Calculated properties

According to DFT (PBE), Cd₃Ta in I4/mmm (external pressure of 8 GPa) has a lattice parameter a of 4.186 Å, a unit-cell parameter c of 8.583 Å, a density of 11.44 g/cc, a mean distance to the closest neighbouring atom of 2.960 Å and an average of the 12 shortest interatomic distances from the Ta site of 2.985 Å.
According to HSE06+D3(BJ), MgCdHF₃ in Cmcm ((001) biaxial strain, ε_∥ = +1.5%, ε_⊥ = 0) has a computed direct gap E_g,dir of 6.178 eV.
According to DFT (PBE), ScGaO₃ in R32 ((0001) biaxial strain, ε = +2%) has an E_strain of 9.313 meV/atom and an average in-plane stress (tensile positive) of 6.859 GPa.
According to DFT (PBE), Ta₅P₆ in P6₃/mcm (uniaxial [112̄0] strain of +3%) has a computed E_g of 0.00 eV.
In the lab, Si2N2O (Cmc21) shows a = 8.872, b = 5.492, c = 4.849 Å (diffraction, on the paper's own axes). In the lab, unstrained Si2N2O (Cmc21) shows a density of 2.8 g/cm³ (theoretical (fully dense) density). According to DFT (PBE), Si2N2O in Cmc21 (+2.4% uniaxial strain along [010]) has a lattice parameter a of 8.908 Å, a cell parameter along the b axis of 5.681 Å, a unit-cell parameter c of 4.885 Å, a density of 2.692 g/cc, a mean distance to the closest neighbouring atom of 1.677 Å and a smallest first-neighbour distance of nitrogen of 1.735 Å.
According to DFT (PBE), ordered Sn₀.₅Ge₀.₅O₂ in F4̄3m (fixed TiGeO₄ cell) has a mean distance to the closest neighbouring atom of 1.720 Å and an average of the 4 shortest interatomic distances from the Sn site of 1.868 Å.
According to AM05, LaScSi2O7 in C2 (remark: doubtful: it includes the strain energy of another functional's geometry) has a formation enthalpy of -3.15 eV per atom.
According to PBE+D3(BJ), PtS₂ in P3̄m1 (remark: doubtful: the gap is so narrow that the bands may be crossed or inverted) has a computed direct gap E_g,dir of 0.822 eV.
At the DFT (PBE) level, MgGe₂HfO₅ in P3m1 (external pressure of 0.5 GPa) shows a computed direct gap E_g,dir of 0.874 eV.
At the vdW-DF-C09 level, LiIrGa2 in Fm-3m (+3% biaxial strain in the (001) plane, other dimensions held) shows a density of electronic states g(E) within roughly 0.2 eV on either side of the Fermi level of 0.430 states/eV per atom and an avg. Fermi velocity v_F of 7.599 10⁵ m/s.
At the DFT (PBE) level, SnSi₃CGe₃ in Cm (uniaxial [001] strain of -1.2%) shows a lattice parameter a of 12.70 Å, a cell parameter along the b axis of 3.892 Å, a unit-cell parameter c of 6.626 Å, a density of 4.453 g/cc, a mean distance to the closest neighbouring atom of 2.201 Å and a smallest first-neighbour distance of carbon of 1.911 Å.
At the HSE03 level, As2Se5 in Fdd2 shows a computed direct gap E_g,dir of 2.195 eV.
At the DFT (PBEsol) level, a free-standing 2D crystal of CdBr₂ (in-plane ε_xx = ε_yy = +0.75%) shows an E_vac − E_CBM of 3.91 eV.
According to DFT-LDA, ordered MoS₀.₇₅Se₁.₂₅ in P3m1 (P3m1 ordering, 10% unlike pairs) (remark: doubtful: it includes the strain energy of another functional's geometry) has a formation enthalpy of -0.85 eV per atom.
At the rSCAN level, WSnTe₄ in P3m1 (remark: doubtful: the result may have an error that comes from the set-up or the analysis) shows a density of electronic states g(E) within roughly 0.2 eV on either side of the Fermi level of 0.553 states/eV per atom.
At the DFT (PBE) level, TaNb₂C₃ in Immm ((100) biaxial strain, ε_∥ = -3.6%, ε_⊥ = 0) shows a density of electronic states g(E) within roughly 0.2 eV on either side of the Fermi level of 0.316 states/eV per atom, an E_strain of 75.33 meV/atom and an average in-plane stress (tensile positive) of -32.24 GPa.
According to DFT (PBE), SrCaRu₂O₆ in I4̄2m ((001) biaxial strain, ε = -2.4%) has a lattice parameter a of 5.357 Å, a unit-cell parameter c of 8.150 Å, a density of 6.046 g/cc, a mean distance to the closest neighbouring atom of 2.078 Å, a smallest first-neighbour distance of strontium of 2.546 Å and a maximum first-shell bond length around strontium of 2.679 Å.
According to revPBE, Hg₅SSe₂Te₂ in R3m has a formation enthalpy of -0.35 eV per atom.
At the PET-OMat-S (machine-learned potential) level, CoNiCu₂ in P3m1 shows a V/N of 11.3 Å^3/atom.
In experiments on Te (P3121), the highest zone-centre phonon is 142 cm⁻¹ (crystalline tellurium, Raman scattering). At the vdW-DF-C09 level, trigonal Te (remark: without LO-TO splitting) shows a highest phonon wavenumber at q = 0 (without LO–TO splitting) of 116 cm⁻¹.
According to PBE+U, Pb₃ZrTi₂O₉ in Pm ((010) biaxial strain, ε = +0.8%) (remark: doubtful) has a m_h* (harmonic average over directions) of 0.622 m0.
At the DFT-LDA level, InGa7P8 in P3m1 (+3% biaxial strain in the (0001) plane, other dimensions held) shows a computed E_g of 0.54 eV.
At the DFT (PBE) level, ReMoWS₉ in P3m1 shows a formation enthalpy of 0.06 eV per atom.
At the HSE06@PBE level, Cd₂Zn₈S₈TeSe in Pm (uniaxial [100] strain of +0.75%) shows a computed E_g of 1.52 eV.